First-principles data

Formula & Space group & Case & Functional & Remark & Result & measured \\
\hline
TiSiO$_{4}$ & F-43m, #216 & - & GGA-PBE & without LO-TO splitting & highest-frequency Γ mode without LO–TO splitting 1052 cm⁻¹ & - \\
Si$_{3}$CGe$_{2}$ & P3m1, #156 & - & PET-OMat-S (machine-learned potential) & - & elastic stiffness c44 52.93 GPa & - \\
ordered Hf$_{0.5}$Zr$_{0.5}$As$_{2}$ & Pmn2$_{1}$, #31 & -3% biaxial strain in the (100) plane & DFT-LDA & - & lattice parameter a 3.734 Å; lattice constant b 6.513 Å; cell length c 8.634 Å; density 9.007 g cm⁻³; average nearest-neighbour interatomic distance 2.655 Å; shortest center-to-vertex distance in the Zr coordination polyhedron 2.661 Å & - \\
KMn2F7 & Cmmm & - & PBE+U & - & net spin moment 0.00 μB/atom & - \\
VTa$_{3}$Se$_{10}$ & Amm2, #38 & - & PBE+U & - & average volume per atom 33.3 Å³ per atom & - \\
tetragonal BaFe2As2 & I4/mmm & - & PET-OMat-S (machine-learned potential) & - & average volume per atom 20.1 Å³ per atom & volume 20.43 Å³/atom (293 K, diffraction) \\
K5CuSb2 & R-3m & +2.4% biaxial strain in the (0001) plane & GGA-PBEsol & doubtful & hole effective mass (harmonic mean over directions) 1.007 m₀ & - \\
TiZrHfTe$_{6}$ & P3m1, #156 & +1.5% biaxial strain in the (0001) plane & optB88-vdW & - & electronic density of states near the Fermi level (within about 0.2 eV) 0.338 states/eV per atom; strain energy 3.789 meV per atom; mean in-plane stress σ$_{∥}$ (positive = tensile) 1.317 GPa & - \\